Simulation summary

| Crystal | Symmetry | System | Functional | Remark | Result | observed |
|---|---|---|---|---|---|---|
| Te2O3F2 | P-1 | - | PBEsol+D3(BJ) | - | computed band gap 3.26 eV | - |
| Ni₂TaW₅ | P4̄m2 | - | PBEsol | - | formation energy per atom 0.10 eV/atom | - |
| Sn₂CdO₂Br₂ | C2/m | - | LDA | - | formation energy per atom -1.49 eV/atom | - |
| Nb3Pd | Pm-3n | - | PBEsol | - | cell volume per atom 16.9 A^3/atom | - |
| C12H14Ru | P212121 | at 3 GPa | HSE06+D3(BJ) | without LO-TO splitting | highest-frequency Γ mode without LO–TO splitting 3262 cm-1 | - |
| Ni₂Pd₂Hf₃P₄ | Pm | - | MACE-MPA-0 (machine-learned potential) | - | Hill-averaged shear modulus G_H 62.17 GPa; Young's modulus E in the Hill approximation 162.3 GPa; polycrystalline Poisson's ratio ν (Hill average) 0.305; polycrystalline longitudinal sound velocity 4.806 km/s; isotropic aggregate V_S 2.545 km/s; elastic-constant Debye temperature T_D 339.2 K | - |
| CoAlWTi₃ | Amm2 | - | MS-PBEl | - | total magnetic moment per atom 0.12 Bohr magnetons per atom | - |
| Bi₂GeO₅ | Cmc2₁ | (001) biaxial strain, ε = +3% | B3PW91 | - | computed band gap 4.16 eV | Bi2GeO5 (orthorhombic, Cmc21): optical gap 3.35 eV (powder, nanostructure, from absorption edge near 370 nm, nanosheet microflowers, UV-vis diffuse reflectance) |
| Zn₅MgS₄Se₂ | P3m1 | under 1 GPa | BLYP | - | directional harmonic mean hole mass ⟨1/m_h*⟩⁻¹ 0.426 m₀ | - |
| V₂NbSe₄Te₂ | P3m1 | FM | LDA | - | total magnetic moment per atom 0.16 Bohr magnetons per atom | - |
| Au₂NiFe | P4mm | - | r2SCAN | doubtful: it includes the strain energy of another functional's geometry | formation energy per atom 0.06 eV/atom | - |
| AlGaIn₅N₇ | R3m | - | LDA | - | computed band gap 0.53 eV | - |
| In₂Cu₃Sb | Amm2 | - | SevenNet-0 (machine-learned potential) | - | formation energy per atom 0.12 eV/atom | - |
| β-triberyllium dinitride | - | (0001) biaxial strain, ε = +3% | DD-r2SCANH | - | computed minimum direct band gap 6.762 eV | Be3N2 (Ia-3): band gap 3.8 eV (film, ellipsometry) |
| LiLaTe2 | R-3m | - | PBEsol | - | computed band gap 0.91 eV | - |
| AuKSe₂O₈ | P1̄ | - | HSE06 | doubtful | electron effective mass m* 4.63 m₀ | - |